First-principles data

Task: estimate the DFT (r2SCAN) result for La4S2TeSeH4 (space group C2/m, no. 12) (+2.4% biaxial strain in the (001) plane, other dimensions held).
Answer: lowest zone-center optical phonon frequency (negative if imaginary) 76.93 cm⁻¹, mean clamped-ion dielectric constant 7.173 and isotropically averaged refractive index n(λ → ∞) 2.678

Q: What does hybrid DFT (HSE06) give for CaMgAsO4F (space group C2/c) (at 12 GPa)?
A: The average volume per atom is 11 Å3/atom.
Experiment gives CaMgAsO4F (C2/c) at ambient pressure a volume of 12.11 Å³/atom (diffraction).

Q: What does DFT (PBEsol) give for Sn3Ge5 (space group Amm2) (remark: without LO-TO splitting)?
A: The ω_max(Γ) is 242 cm⁻¹.

Q: What does DFT (PBEsol) give for WVNbTi (space group F-43m, no. 216)?
A: The C44 is 43.37 GPa, the VRH Poisson's ratio is 0.381, the polycrystalline longitudinal sound velocity is 5.118 km s⁻¹, the shear sound speed (polycrystalline) is 2.245 km s⁻¹ and the Debye characteristic temperature from elastic data is 302.8 K.

Task: estimate the WC result for GaNi2La (space group R-3m, no. 166).
Answer: density of states N(E) averaged over approximately EF ± 0.2 eV 0.755 states/eV per atom and mean Fermi speed 3.708 10⁵ m/s

Q: What does revTPSS give for BaTiF6 (space group Fm-3m)?
A: The calculated lowest direct band-gap energy E_dir is 5.007 eV.

Q: What does optPBE-vdW give for Sc2SeTe2 (space group R-3m, no. 166)?
A: The Voigt–Reuss–Hill shear modulus is 17.98 GPa, the VRH-averaged elastic modulus E is 44.15 GPa, the C11 is 77.43 GPa, the C12 is 18.06 GPa and the C13 is 9.50 GPa.

Task: estimate the DD-r²SCANH result for SnTiSr4O8 (space group C2/m, no. 12).
Answer: calculated band gap Eg 6.0 eV

Task: estimate the r²SCAN+D3(BJ) result for BiCa4Te2Br (space group I4/mmm, no. 139).
Answer: directional harmonic mean hole mass ⟨1/mh*⟩⁻¹ 0.491 m_e

Task: estimate the DFT (LDA) result for SnCdSeTe (space group R3m, no. 160) (remark: without LO-TO splitting).
Answer: ω_max(Γ) 188 cm⁻¹

Q: What does MACE-MPA-0 (machine-learned potential) give for NiNb2 (space group I4/mcm, no. 140)?
A: The lowest zone-center optical phonon frequency (negative if imaginary) is 109.8 cm⁻¹.

Task: estimate the DFT (PBEsol) result for CaSiSeO6 (space group P312).
Answer: static dielectric constant ε0 10

Task: estimate the MACE-MPA-0 (machine-learned potential) result for AuFeF6 (space group R-3, no. 148).
Answer: average volume per atom 15 Å3/atom

Q: What does DFT (PBEsol) give for Zn2HgS3 (space group P63mc, no. 186)?
A: The electron effective mass m* is 0.11 m_e.

Q: What does MEAM (force field) give for Fe7Mn (space group Fm-3m, no. 225)?
A: The bulk modulus B is 168 GPa.

Task: estimate the PET-OMat-S (machine-learned potential) result for Ir2CoSi6 (space group P-3m1, no. 164).
Answer: Voigt–Reuss–Hill shear modulus 44.28 GPa, VRH-averaged elastic modulus E 122.3 GPa, C11 225.9 GPa, C12 117.9 GPa, C13 162.2 GPa and C33 220.1 GPa